DFT results

formula & space group & case & theory & remark & result & lab value \\
\hline
In$_2$BAs$_3$ & P3m1 & neutral B vacancy defect (site 2 of 2), 48-atom simulation cell, with respect to the elemental phases & PET-OMat-S (machine-learned potential) & - & formation energy E$_f$ -0.96 eV & - \\
Y2RhAl4Ge2 & I4/mmm & (100) surface, 4.2 Å film & N12 & - & vacuum work function 3.61 eV & - \\
TaFe$_2$Pt & I$\bar{4}$m2 & (100) facet, 5.6 Å thick & DFT-PBEsol & - & near-Fermi-level density of states (DOS, window half-width ≈ 0.2 eV) 1.180 states/eV per atom; spin polarization ratio near the Fermi energy -43.41 %; maximum spin magnetic moment on a single atom 2.757 Bohr magnetons & - \\
SrS2O6 & R3 & - & HSE06+D3 & - & calculated band-gap energy 7.05 eV & - \\
TaPtSe$_2$Te$_2$ & P$\bar{3}$m1 & substitutional P on the Se site, 1-in-8 replacement & r2SCAN+rVV10 & - & substitutional energy 0.49 eV & - \\
NiPbF$_6$ & R$\bar{3}$ & (10$\bar{1}$0) facet, 6.0 Å thick & HISS & - & maximum spin magnetic moment on a single atom 1.804 Bohr magnetons & - \\
K$_2$NaCoN$_6$O$_{12}$ & Fm$\bar{3}$ & - & sX-LDA & - & calculated largest energy gap near the Fermi level 4.717 eV; calculated HOMO-LUMO energy gap ΔE$_{HL}$ 4.717 eV & - \\
KTl$_2$Br$_3$ & C2/m & - & DFT-HSE06 & - & unit-cell edge length a 8.231 Å; lattice parameter b 14.30 Å; cell parameter along the c axis 4.756 Å & - \\
In5GeS4 & I4/m & - & AM05 & - & near-Fermi-level density of states (DOS, window half-width ≈ 0.4 eV) 0.253 states/eV per atom & - \\
BaNi$_2$Si & R$\bar{3}$m & (11$\bar{2}$0) facet, 12.0 Å thick & MACE-MPA-0 (machine-learned potential) & - & surface energy 0.97 J/m² & - \\
SC16 gallium arsenide & - & (001) facet, 10.4 Å thick & DFT-PBEsol & - & IP 4.75 eV & GaAs (F-43m): ionisation energy 5.4 eV ((001) face, c(2x8) reconstruction, corrected value, ultraviolet photoemission) \\
Hf$_3$B$_2$Bi & P6$_3$/mmc & - & DFT-PBEsol & doubtful & near-Fermi-level density of states (DOS, window half-width ≈ 0.4 eV) 0.407 states/eV per atom & - \\
BaPt$_2$CuGa$_4$ & R$\bar{3}$m & neutral Ba vacancy defect, 32-atom simulation cell, with respect to the elemental phases & DFT-PBEsol & - & formation energy E$_f$ 2.56 eV & - \\
CeMnNi4 & F-43m & Sm substituting for Ce, 1 in 4 & SevenNet-l3i5 (machine-learned potential) & - & substitutional energy 0.36 eV & - \\
W3VS6Se2 & Imm2 & neutral Se-on-W antisite (next to 6 S), 24-atom cell & r2SCAN+D3(BJ) & - & mean outward relaxation of the nearest neighbours around the defect 0.113 Å; largest atomic shift in the host crystal 0.150 Å & - \\
Ta$_5$MoC$_5$ & P1 & - & DFT-HSE06 & - & near-Fermi-level density of states (DOS, window half-width ≈ 0.4 eV) 0.277 states/eV per atom & - \\
MnFe$_2$CoNi$_6$ & P2$_1$/m & - & DFT-HSE06 & doubtful: it includes the strain energy of another functional's geometry & ΔH$_{mix}$ relative to MnFe$_3$Ni$_6$ (P21/m) and MnCo$_3$Ni$_6$ (P21/m) -45.13 meV per atom & - \\
TaMoO$_4$ & Cmmm & (100) facet, 10.4 Å thick & BEEF-vdW & doubtful: it includes the strain energy of another functional's geometry & surface energy 0.94 J/m² & - \\
NbRhAu & I4mm & (110) facet, 11.9 Å thick & r2SCAN+D3(BJ) & - & vacuum work function 4.87 eV & - \\
BaMg$_5$Pt$_2$ & Immm & (010) facet, 8.2 Å thick & r2SCAN+SOC & doubtful & near-Fermi-level density of states (DOS, window half-width ≈ 0.2 eV) 0.467 states/eV per atom & - \\
MgBiS2Br & - & (100) film, about 13 Å thick (on the ordered crystal's own axes), with Sb for the outermost Bi & HISS & - & IP 6.49 eV & - \\
Ni3GeSi2 & P21/m & - & SevenNet-0 (machine-learned potential) & - & formation energy per atom -0.37 eV/atom & - \\
BeZn$_4$S$_3$Te$_2$ & R3m & - & mTASK & - & calculated largest energy gap near the Fermi level 2.049 eV; calculated HOMO-LUMO energy gap ΔE$_{HL}$ 2.049 eV & - \\
La6AgIn5 & - & (010) film, about 8 Å thick ({110} on the underlying cubic axes), with Sn for the outermost In & rMS-RPBEl & - & near-Fermi-level density of states (DOS, window half-width ≈ 0.2 eV) 1.146 states/eV per atom & - \\
SrIn$_2$P$_2$ & R$\bar{3}$m & substitutional Zn on the In site, 1-in-14 replacement & DFT-r2SCAN & doubtful & substitutional energy 0.53 eV & - \\
BiTaO4 & P-1 & Hf substituting for Ta (site 2 of 2), 1 in 4 & AM05 & doubtful: the moment doesn't fit the electron count, so bands are partly filled on this k-mesh & net spin magnetic moment per cell 0.882 Bohr magnetons; maximum spin magnetic moment on a single atom 0.158 Bohr magnetons & - \\
La$_2$Rh$_2$Bi & - & (100)-oriented film, approximately 8 Å thick, indexed in the unit cell of the ordered structure & DFT-PBEsol & - & calculated band-gap energy 0.00 eV & - \\
TiPd3 & I4/mmm & - & MACE-MPA-0 (machine-learned potential) & - & formation energy per atom -0.61 eV/atom & TiPd3 (P63/mmc): formation enthalpy -260 kJ/mol (powder, direct synthesis calorimetry) \\
Al3B3As4Sb2 & P3m1 & - & SevenNet-l3i5 (machine-learned potential) & - & formation energy per atom 0.04 eV/atom & - \\
In$_3$GaPSb$_3$ & R3m & neutral Ga self-interstitial, 32-atom supercell & optB86b-vdW & - & near-Fermi-level density of states (DOS, window half-width ≈ 0.4 eV) 0.145 states/eV per atom & - \\
PdAu$_3$In$_2$ & C2/m & (100) facet, 11.9 Å thick & DFT-r2SCAN & - & vacuum work function 4.44 eV & - \\
Ta$_4$FeCo & I422 & neutral H interstitial defect, 24-atom simulation cell, with respect to the elemental phases & DFT-HSE06 & doubtful: it includes the strain energy of another functional's geometry & formation energy E$_f$ -0.37 eV & - \\